DFT (r2SCAN) gives polar orthorhombic HfO₂ (No. 29) a calculated smallest direct gap of 5.166 eV. Experimentally, HfO2 (monoclinic, P21/c) has a smallest direct gap of 5.61 eV (powder, 300 K, diffuse reflectance).

DFT (r2SCAN) predicts that VRhCoIr (No. 47) (+1.6% biaxial strain in the (001) plane, other dimensions held) (remark: doubtful) has an energy relative to the unstrained cell of 13.25 meV/atom.

DFT (r2SCAN) gives EuCuSF (No. 129) (-1% uniaxial strain along [001]) a largest spin moment on one atom of 6.563 μB, an energy relative to the unstrained cell of 0.319 meV/atom and a uniaxial stress, positive in tension of -0.718 GPa.

DFT-PBEsol gives In₄GeP₂Te (No. 121) (remark: without LO-TO splitting) a highest zone-center phonon of 295 cm-1.

DFT-PBEsol predicts that PbMn2F6 (P-31m) (spins ferromagnetic) has a volume of 15.3 Å³/atom.

DFT (r2SCAN) gives Sr₄TiGeO₈ (No. 65) (remark: doubtful) an electron effective mass of 1.76 m_e.

SevenNet-l3i5 (machine-learned potential) gives La₃SeO₃ (No. 148) (remark: without LO-TO splitting) a highest zone-center phonon of 403 cm-1.

hybrid DFT (HSE06) gives PtIn₂GeO₆ (No. 146) a volume of 11.8 Å³/atom.

DFT-PBEsol gives Zr₄HfVN₆ (No. 12) a volume of 12.6 Å³/atom.

DFT-PBEsol gives Pd₂Cu₃ (No. 139) a density of states within about 0.2 eV of the Fermi level of 0.311 states/eV per atom.

WC predicts that MoRh₄Cu (No. 97) has a density of states within about 0.2 eV of the Fermi level of 1.180 states/eV per atom.

DFT-PBEsol gives SrLa₂RuO₆ (No. 148) a largest spin moment on one atom of 1.440 μB.

rev-vdW-DF2 predicts that ordered GeSe₀.₅Te₀.₅ (No. 8) has a volume of 25.9 Å³/atom.

TPSS gives Mn2FeGaN (P4/mmm) a magnetic moment of 1.57 μB/atom.

DFT-PBEsol gives In₂Se (No. 12) (+2.4% biaxial strain in the (100) plane) a volume of 26.7 Å³/atom.

DFT (r2SCAN) gives Hg₃Sn₂S₂Te₃ (No. 160) a formation energy of -0.14 eV/atom.